DFT results

Formula	Space group	System	Functional	Remark	Result	experiment
monoclinic ordered GaP₀.₃₇₅As₀.₆₂₅	P2	-	GW (G0W0@r2SCAN)	doubtful: the step to a band edge, which was taken from another method's bands, may not hold here	calculated width of the largest electronic gap close to EF 1.684 eV; calculated HOMO-LUMO energy gap ΔEHL 1.684 eV	-
cubic Fr₂LaAgBr₆	Fm3̄m	neutral native Br interstitial, 40 atoms per supercell	HISS	-	calculated width of the largest electronic gap close to EF 4.167 eV; net spin magnetization integrated over the cell 1 Bohr magnetons; highest spin magnetic moment among all atomic sites 0.638 Bohr magnetons	-
pyrite-type PdN₂	Pa3̄	Cu replacing Pd, site fraction 1/16	DFT-HSE06	-	calculated width of the largest electronic gap close to EF 0.206 eV; calculated HOMO-LUMO energy gap ΔEHL 0.000 eV	-
triclinic Ge₂Si	P1	C replacing Ge (site 2 of 8), site fraction 1/16	r2SCANh	-	calculated width of the largest electronic gap close to EF 0.306 eV; calculated HOMO-LUMO energy gap ΔEHL 0.306 eV	-
orthorhombic MgB₄	Pnma	-	rev-vdW-DF2	-	calculated width of the largest electronic gap close to EF 0.368 eV; calculated HOMO-LUMO energy gap ΔEHL 0.368 eV	-
ilmenite-type ZnSnO₃	R3̄	-	optB88-vdW+U	-	calculated width of the largest electronic gap close to EF 1.897 eV; calculated HOMO-LUMO energy gap ΔEHL 1.897 eV	optical gap 3.7 eV (at an unstated temperature, by optical absorption)
Mg2ScSbO6	R3	neutral Sb vacancy, 40-atom cell	DFT-PBEsol	-	calculated width of the largest electronic gap close to EF 2.913 eV; calculated HOMO-LUMO energy gap ΔEHL 0.023 eV	-
tetragonal BeCu₂SiTe₄	I4̄2m	Se replacing Te, site fraction 1/16	DFT-HSE06	-	calculated width of the largest electronic gap close to EF 0.800 eV; calculated HOMO-LUMO energy gap ΔEHL 0.800 eV	-
tetragonal AgCuAsO₄	I4̄	neutral Ag-on-Cu antisite defect, 28 atoms per supercell	DFT-HSE06	doubtful	calculated width of the largest electronic gap close to EF 1.108 eV; calculated HOMO-LUMO energy gap ΔEHL 0.916 eV; net spin magnetization integrated over the cell 4 Bohr magnetons	-
monoclinic NaMnSi₂O₆	C2/c	Sn replacing Mn, site fraction 1/4	r2SCAN+rVV10	doubtful	calculated width of the largest electronic gap close to EF 1.204 eV	-
triclinic Rb₂Sb₂SSe₃	P1	Cl replacing Se (site 2 of 3), site fraction 1/12	r2SCAN+D3(BJ)	-	calculated width of the largest electronic gap close to EF 0.987 eV; calculated HOMO-LUMO energy gap ΔEHL 0.987 eV	-
2H-SnS₂	P3̄m1	B replacing Sn, site fraction 1/9	HSE06+D3(BJ)	-	calculated width of the largest electronic gap close to EF 1.279 eV; calculated HOMO-LUMO energy gap ΔEHL 0.370 eV; net spin magnetization integrated over the cell 1 Bohr magnetons; highest spin magnetic moment among all atomic sites 0.237 Bohr magnetons	undoped SnS2 (berndtite, P-3m1): band gap 2.1 eV